In the lab, C6H2Cl4 (P21/c) shows a volume of 15.68 Å³/atom (173 K, diffraction). Calculations on monoclinic C₆H₂Cl₄ (space group P2₁/c) with r2SCAN+rVV10 yield a volume of 15.1 Å³/atom.
With r2SCAN+U, we obtain for KBeCrO3 (space group P21/m) a volume of 12.0 Å³/atom.
With r2SCAN+U, we obtain for monoclinic Co₂AgAc₃O₉ (space group Cc) a volume of 12.8 Å³/atom.
Calculations on monoclinic Au₅Rh (space group Cm) with r²SCAN yield a volume of 17.0 Å³/atom.
Calculations on Ca2MgRh5B2 (space group P4/mbm) with r²SCAN yield a volume of 14.3 Å³/atom.
Calculations on monoclinic PdNiCa₃ (space group P2₁/m) with r²SCAN yield a volume of 24.9 Å³/atom.
Measurements on Be2CsF5 (P4132) find a volume of 15.62 Å³/atom (diffraction). With r²SCAN, we obtain for monoclinic Be₂CsF₅ (space group C2) a volume of 15.6 Å³/atom.
Calculations on Ba2AgWO6 (space group C2/m) with r²SCAN yield a volume of 14.6 Å³/atom.